## ordered NbCoSi0.5Ge0.5 [P-4m2]
MACE-MPA-0 (machine-learned potential) results
lowest zone-center optical phonon frequency (negative if imaginary): 139.6 cm-1

## AuBa2O2Br [R-3m]
BEEF-vdW results
computed band-gap energy: 2.62 eV

## Pb4MnNi3La2 [P-4m2]
r2SCAN meta-GGA results
remark: not the ground state
E_form: -0.31 eV/atom

## Pd11Mn [Immm], ferromagnetic (001) planes stacked antiferromagnetically
r2SCAN meta-GGA results
electronic DOS in a window of about ±0.4 eV centered on the Fermi energy: 1.274 states/eV per atom
maximum site-projected spin moment: 4.118 μB

## 4H-ZnS, relaxed from P63mc
Stillinger-Weber (force field) results
V/N: 19.8 Å^3/atom
lab value: volume 19.81 Å³/atom (4-layer polytype, diffraction)

## MnTeS2 [R-3m], +1% biaxial strain in the (0001) plane
DFT (PBEsol) results
lattice parameter a: 3.384 Å
c: 23.38 Å
ρ: 5.301 g/cm^3
average nearest-neighbor distance ⟨dNN⟩: 2.397 Å
shortest S–X distance (X in the first shell): 2.306 Å
distance from sulfur to the furthest atom in its first coordination sphere: 2.306 Å

## Mo2As3 [C2/m], +1% uniaxial strain along [001]
r2SCAN meta-GGA results
electronic DOS in a window of about ±0.2 eV centered on the Fermi energy: 0.365 states/eV per atom
E(ε) − E(0): 0.690 meV atom⁻¹
uniaxial stress σ (positive in tension): 1.485 GPa

## TiNi3 [P63/mmc]
RPA@r2SCAN results
total energy with respect to the I4/mmm structure: -29.15 meV atom⁻¹